Computed values

| Crystal | Symmetry | System | measured | Functional | Remark | Result |
|---|---|---|---|---|---|---|
| HfSSe | P3m1 | - | - | rev-vdW-DF2 | without LO-TO splitting | top zone-centre optical mode 301 cm^-1 |
| Cd₂ZnTe₃ | Cm | +1% uniaxial strain along [001] | - | DFT-PBE | - | conduction-band effective mass 0.06 m0 |
| ZnCdTe₂ | R3m | +2.25% biaxial strain in the (0001) plane | - | DFT-PBE | - | cell parameter a 4.621 angstrom; c-axis length 43.90 angstrom; D_calc 5.313 g/cc; mean nearest-neighbour distance 2.755 angstrom; shortest Zn–X distance (X in the first shell) 2.674 angstrom; distance from zinc to the furthest atom in its first coordination sphere 2.780 angstrom |
| Pd₂TeSeS₂ | - | freestanding sheet, +2% biaxial strain in its plane | - | DFT-PBEsol | doubtful | ionisation energy 5.34 eV |
| GaBP₂ | P3m1 | - | - | GW (G₀W₀@PBE) | - | calculated minimum direct band gap 1.705 eV |
| PbHfO₃ | I4/m | - | - | SevenNet-0 (machine-learned potential) | - | ΔE relative to Pm3̄m 13.57 meV per atom |
| FeCo4 | I4/mmm | +1% uniaxial strain along [100] | - | DFT (LDA) | - | near-Fermi-level density of states (DOS, window half-width ≈ 0.2 eV) 1.108 states/eV per atom; near-EF spin polarization -45.56 %; maximum atom-resolved spin moment 2.443 μB |
| Mg₂Zn₂S₃Se | Amm2 | - | - | optB88-vdW | - | V/N 22.9 Å³ per atom |
| zinc-blende GaAs | - | - | highest zone-centre phonon 267.5 cm⁻¹ (zone-centre TO phonon) | LAK | without LO-TO splitting | top zone-centre optical mode 260 cm^-1 |
| LiInO₂ | I4₁/amd | +3% biaxial strain in the (001) plane | unstrained LiInO2 (tetragonal α-LiFeO2 structure, I41/amd): a = 4.3, c = 9.32 Å | DFT-PBEsol | - | cell parameter a 4.469 angstrom; c-axis length 8.907 angstrom; D_calc 5.741 g/cc; mean nearest-neighbour distance 2.163 angstrom; shortest Li–X distance (X in the first shell) 2.236 angstrom; distance from lithium to the furthest atom in its first coordination sphere 2.315 angstrom |
| HfSnO₄ | P4̄m2 | - | - | DFT-r2SCAN | - | heat of formation -2.83 eV/atom |
| Sn2Sb2O5 | P-3m1 | - | - | HSEsol | - | calculated Eg 0.00 eV |
| wurtzite AlSb | - | - | AlSb (F-43m): smallest direct gap 2.22 eV | GW (G₀W₀@PBE) | - | calculated minimum direct band gap 1.663 eV |
| CaPbF₄ | P4/nmm | - | - | LAK | - | calculated minimum direct band gap 4.726 eV |
| Pb₂SSe | P4/mmm | - | - | DFT-PBEsol | - | V/N 27.0 Å³ per atom |
| Ba2AgSb | Fm-3m | +1.5% biaxial strain in the (001) plane | - | DFT-PBEsol | - | strain energy Es 3.158 meV per atom; average in-plane normal stress (+ tensile, − compressive) 0.975 GPa |